First-principles data

Crystal  Space group  Case  Theory  Remark  Result  measured
Al$_{2}$Ga$_{2}$In$_{4}$SbAs$_{7}$  Amm2  -  MACE-MPA-0 (machine-learned potential)  -  Hill-averaged shear modulus G$_{H}$ 24.67 GPa; VRH Young's modulus 64.56 GPa; ω$_{max}$(Γ) of the simulation cell 313.1 cm^-1; enthalpy of mixing ΔH$_{mix}$ from the Pmm2 end members In$_{2}$GaAlSb$_{4}$ and In$_{2}$GaAlAs$_{4}$ 6.078 meV per atom  -
BiRh$_{2}$Zr$_{2}$Sb  R3m  -  DFT (PBE)  -  unit cell dimension a 4.510 Å; unit-cell edge length c 22.16 Å  -
InNi$_{2}$Sb(100) surface  Pmn2$_{1}$  film thickness 3.8 Å  DFT-LDA  -  density of states N(E) averaged over approximately E$_{F}$ ± 0.2 eV 0.779 states/eV per atom  -
SiWO$_{4}$(100) surface  Cmmm  film thickness 12.7 Å  r2SCAN meta-GGA  -  conduction band minimum below the vacuum level 5.25 eV  -
CuPt-ordered InP$_{0.5}$As$_{0.5}$  -  -  PET-OMAD-S (machine-learned potential)  -  mean atomic volume 26.8 A^3/atom  -
TaNbWSe4S2  Cm  -  optB88-vdW  -  calculated band gap E$_{g}$ 0.00 eV  -
anti-ThCr2Si2-type BiLa$_{2}$O$_{2}$(100) surface  -  film thickness 8.2 Å  r2SCAN meta-GGA  -  density of states N(E) averaged over approximately E$_{F}$ ± 0.2 eV 0.303 states/eV per atom  -
Hf$_{2}$SrBaO$_{6}$  I$\bar{4}$2m  -  DFT (PBE)  -  K$_{0}$ 152 GPa  -
Ga$_{4}$Pt(110) surface  Ccce  film thickness 7.6 Å  DFT (PBEsol)  -  mean nearest-neighbour (NN) spacing 2.504 Å; film thickness t from the outermost nuclear positions 5.768 Å; minimum nearest-neighbour distance 2.466 Å  -
MnP-type tungsten monophosphide(001) surface  -  film thickness 12.5 Å  PET-OMat-S (machine-learned potential)  -  surface energy σ 2.00 J m⁻²  -
Sc$_{2}$CN  P4/mmm  -  DFT (PBE)  -  mean atomic volume 12.1 A^3/atom  -
Li2TaNbS6  R3  -  DFT (PBE)  -  formation energy from the elements -0.96 eV atom⁻¹  -
Ni$_{2}$Co$_{2}$SiGe  Pm  Pt-for-Ni substitution ($\mathrm{Pt_{Ni}}$) (next to 5 Co, 2 Ge, 3 Ni and 3 Si), 25% Pt-doped  r2SCAN meta-GGA  -  density of states N(E) averaged over approximately E$_{F}$ ± 0.4 eV 0.481 states/eV per atom; electron spin polarization in an energy window around E$_{F}$ -29.73 %; net magnetic moment of the simulation cell (spin only) 4.582 μB; maximum spin magnetic moment on a single atom 1.403 μB  -
alpha-quartz germanium oxide(0001) surface  -  film thickness 9.6 Å  DFT (PBE)  -  ionization potential (IP) 8.25 eV  -
chalcopyrite cadmium germanium diarsenide  I$\bar{4}$2d  -  DFT-LDA  -  elastic stiffness c44 41.56 GPa; ν$_{VRH}$ 0.291; longitudinal acoustic velocity (polycrystalline average) 4.323 km/s; polycrystalline transverse sound velocity 2.345 km/s; Debye temperature derived from elastic moduli 268.9 K  C44 = 43.2 GPa (single crystal), Poisson's ratio = 0.315, longitudinal speed of sound = 3.78 km/s, Debye temperature = 257 K (chalcopyrite, 4.2 K, from elastic constants)
ordered Ge$_{1.5}$Si$_{1.5}$N$_{4}$  Pm  -  HSEsol  -  calculated width of the largest electronic gap close to E$_{F}$ 4.824 eV; calculated ε(lowest unoccupied) − ε(highest occupied) 4.824 eV  -
Al$_{4}$GeO$_{8}$(001) surface  C2/m  film thickness 7.6 Å  r2SCAN meta-GGA  -  conduction band minimum below the vacuum level 4.33 eV  -
Cd$_{2}$Th  -  thin (11$\bar{2}$0)-oriented layer, ≈8 Å thick, Th → Zr substitution at the outermost Th sites  DFT (PBEsol)  -  work function Φ 4.29 eV  -
NbTaMgO$_{6}$(100) surface  P$\bar{4}$2$_{1}$m  film thickness 4.7 Å  DFT (PBEsol)  -  ionization potential (IP) 7.99 eV  -
TaNb3C2N2  Pmm2  O substituting for N (next to 6 Nb), 25% O  DFT-LDA  -  density of states N(E) averaged over approximately E$_{F}$ ± 0.4 eV 0.467 states/eV per atom  -
ordered Sc$_{0.5}$Al$_{0.5}$N  P3m1  -  DFT-LDA  doubtful: it includes the strain energy of another functional's geometry  formation energy from the elements -1.75 eV atom⁻¹  -
Ni3Fe  -  (111) film, about 8 Å thick, with Co for the outermost Ni  DFT (PBEsol)  -  mean nearest-neighbour (NN) spacing 2.419 Å; thickness d from the bottommost to the topmost atom 5.976 Å; first-neighbor distance from a substitutional site to the film's host atoms 2.403 Å  -
Eu$_{3}$BaO$_{4}$  Pm$\bar{3}$m  -  DFT (PBE)  -  Hill-averaged shear modulus G$_{H}$ 52.30 GPa; VRH Young's modulus 130.5 GPa; ω$_{max}$(Γ) of the simulation cell 328.3 cm^-1; maximum spin magnetic moment on a single atom 6.639 μB; ν$_{VRH}$ 0.248; longitudinal acoustic velocity (polycrystalline average) 4.498 km/s  -
antimony(III) sulfide (Sb$_{2}$S$_{3}$)  R$\bar{3}$m  I-for-S substitution ($\mathrm{I_{S}}$) (3-fold site), 1 in every 21 substituted  rev-vdW-DF2  -  energy of substitution 0.33 eV  -
In4AlP2As3  Cm  -  r2SCAN meta-GGA  -  unit cell dimension a 21.84 Å; lattice parameter b 4.189 Å; unit-cell edge length c 5.931 Å; density 4.914 g/cm^3; mean nearest-neighbour (NN) spacing 2.520 Å; conventional unit-cell parameter β 105.7 degrees  -
marcasite-type osmium diantimonide(100) surface  -  film thickness 6.0 Å  r2SCAN meta-GGA  -  surface energy σ 1.98 J m⁻²  -
MnZnTe2  R3m  neutral Te-on-Mn antisite, 28-atom cell  DFT-LDA  not the ground state  calculated ε(lowest unoccupied) − ε(highest occupied) 0.000 eV  -
InGaNAs  R3m  (11-20) surface, 7.4 Å film  r2SCAN meta-GGA  doubtful: it includes the strain energy of another functional's geometry  surface energy σ -0.04 J m⁻²  -
3R-tungsten disulphide  -  -  r2SCAN+rVV10  doubtful: it includes the strain energy of another functional's geometry  formation energy from the elements -0.97 eV atom⁻¹  WS2 (C7, P63/mmc): formation enthalpy = -259.4 kJ/mol, or -0.8962 eV/atom (298.15 K)
Y$_{2}$EuSe$_{4}$  I$\bar{4}$2d  neutral vacant Eu site ($\mathrm{Va_{Eu}}$), 28-atom host supercell  DFT (PBE)  -  mean outward NN displacement Δr around the defect 0.043 Å; displacement d$_{max}$ of the most displaced host atom 0.134 Å  -
WAs(10$\bar{1}$0) surface  P6$_{3}$mc  film thickness 10.5 Å  DFT (PBE)  -  calculated band gap E$_{g}$ 0.00 eV  -
TiSn2S6  C2/m  sheet, 2 layers  PET-MAD-S 1.6+D3(BJ) (machine-learned potential)  -  cleavage energy E$_{cl}$ 0.36 J m⁻²  -